{"compound": "ZnSb2SeSCl2", "space_group": "Cm, no. 8", "system": "on the lattice of HgSb2SeSCl2", "method": "r²SCAN", "onset of strong absorption (10 per μm) [eV]": 2.045, "reflectance at 589 nm [%]": 30.36, "refractive index at 589 nm": 3.342, "extinction coefficient at 589 nm": 0.584, "refractive index at 193 nm": 1.293, "extinction coefficient at 193 nm": 1.837}
{"compound": "Al2SSe2", "space_group": "I41md", "system": "-1.2% uniaxial strain along [110]", "method": "PBEsol", "hole mass (harmonic mean over directions) [m_e]": 0.578, "energy relative to the unstrained cell [meV/atom]": 0.099, "uniaxial stress, positive in tension [GPa]": -0.079}
{"compound": "La6In2N", "space_group": "Fm-3m", "method": "TM", "energy of formation [eV per atom]": -0.6}
{"compound": "high quartz (silica)", "system": "+0.8% uniaxial strain along [0001]", "method": "BKS (force field)", "volume [Å³ per atom]": 14, "expt.": "unstrained SiO2 (P6222): volume = 13.23 Å³/atom (diffraction)"}
{"compound": "Ge2STe", "space_group": "R3m", "system": "+1.5% biaxial strain in the (0001) plane, other dimensions held", "method": "HSE06@PBE", "theoretical band gap [eV]": 0.6}
{"compound": "In2AlP3", "space_group": "C2/m, no. 12", "system": "+2.25% biaxial strain in the (001) plane, other dimensions held", "method": "HSE06", "theoretical band gap [eV]": 0.0}
{"compound": "SrAg2Si2", "space_group": "I4/mmm", "system": "-1% biaxial strain in the (001) plane", "method": "PET-OMAD-S (machine-learned potential)", "volume [Å³ per atom]": 19, "expt.": "unstrained SrAg2Si2 (I4/mmm): volume = 20.11 Å³/atom (diffraction)"}
{"compound": "SbSe2", "space_group": "C2/m, no. 12", "system": "on the lattice of AsSe2", "method": "LDA", "remark": "doubtful: the gap is so narrow that the bands may be inverted", "hole mass (harmonic mean over directions) [m_e]": 0.306}
{"compound": "CuS2O7", "space_group": "P-1, no. 2", "system": "at 9 GPa", "method": "PBEsol+SOC", "net moment [μB per atom]": 0.1}
{"compound": "C8H8N2O2", "space_group": "C2/c, no. 15", "system": "at 3 GPa", "method": "evGW0@PBEsol", "theoretical smallest direct gap [eV]": 4.501}
{"compound": "BaHgGe", "space_group": "P63/mmc, no. 194", "method": "SevenNet-0 (machine-learned potential)", "elastic constant C44 [GPa]": 11.48, "Poisson's ratio (Hill average)": 0.351, "longitudinal speed of sound in a polycrystal [km/s]": 2.615, "transverse speed of sound in a polycrystal [km/s]": 1.254, "elastic Debye temperature [K]": 132.9}
{"compound": "ordered Sr0.5Ca0.5MgAg2", "space_group": "Pmm2, no. 25", "system": "+2.4% biaxial strain in the (010) plane, other dimensions held", "method": "HSE06", "density of states within about 0.2 eV of the Fermi level [states/eV per atom]": 0.408}